First-principles data

Within r2SCAN meta-GGA, Ca6Se8Zr (Fm-3m) (under 1 GPa pressure) (remark: without LO-TO splitting) is found to have a highest zone-center phonon of 269 cm-1. Within HSE06+D3(BJ), Se6Sn2Zr (R-3) (remark: without LO-TO splitting) is found to have a highest zone-center phonon of 263 cm-1. AsGa3N4 (R3m) was studied in PET-OMat-S (machine-learned potential) (remark: without LO-TO splitting), where its highest zone-center phonon equals 600 cm-1. Within DFT (PBEsol), Au2HfMg (Fm-3m) (remark: without LO-TO splitting) is found to have a highest zone-center phonon of 244 cm-1. Within DFT (PBEsol), HgIn4Sb4Se (R3m) (on the lattice of HgIn4As4Se) (remark: without LO-TO splitting) is found to have a highest zone-center phonon of 247 cm-1. Within DFT (PBEsol), SrO2 (C2/c) (at 7.5 GPa) (remark: without LO-TO splitting) is found to have a highest zone-center phonon of 972 cm-1. Experimentally, SrO2 (I4/mmm) at ambient pressure has a highest zone-centre phonon of 865 cm⁻¹ (powder, Raman). BaMgSc2 (Fm-3m) was studied in vdW-DF3-opt2 (remark: without LO-TO splitting), where its highest zone-center phonon equals 175 cm-1. Within r2SCAN meta-GGA, SrNiTeO6 (P312) (+3.6% biaxial strain in the (0001) plane, other dimensions held) (remark: without LO-TO splitting) is found to have a highest zone-center phonon of 665 cm-1. TaS2 (tantalum disulphide) (R-3m) (uniaxial [1-100] strain of -1.6%) was studied in HSE06+D3(BJ) (remark: without LO-TO splitting), where its highest zone-center phonon equals 406 cm-1. Experiment gives unstrained TaS2 (2H, P63/mmc) a highest zone-centre phonon of 404 cm⁻¹ (single crystal, 300 K, Raman spectroscopy). Within r2SCAN meta-GGA, Ag2CO3 (disilver carbonate) (P2_1/m) ((010) plane strained biaxially by -1.5%) (remark: without LO-TO splitting) is found to have a highest zone-center phonon of 1516 cm-1. Within r2SCAN meta-GGA, BeSe2 (Pa-3) (remark: without LO-TO splitting) is found to have a highest zone-center phonon of 310 cm-1. Within Stillinger-Weber (force field), Cd4Hg3S6Se (R3m) (under 4 GPa pressure) (remark: without LO-TO splitting) is found to have a highest zone-center phonon of 396 cm-1. SrSnSe2 (R-3m) was studied in PET-OMat-S (machine-learned potential) (remark: without LO-TO splitting), where its highest zone-center phonon equals 143 cm-1. Within DFT (PBEsol), La2O2Te (I4/mmm) (+2.25% uniaxial strain along [110]) (remark: without LO-TO splitting) is found to have a highest zone-center phonon of 424 cm-1. fluorite-type PtSn2 (Fm-3m) (+2% biaxial strain in the (111) plane, other dimensions held) was studied in HSE06 hybrid DFT (remark: without LO-TO splitting), where its highest zone-center phonon equals 137 cm-1. Hg4MgSeTe4 (Imm2) (under 2 GPa pressure) was studied in PET-OMAD-S (machine-learned potential) (remark: without LO-TO splitting), where its highest zone-center phonon equals 291 cm-1.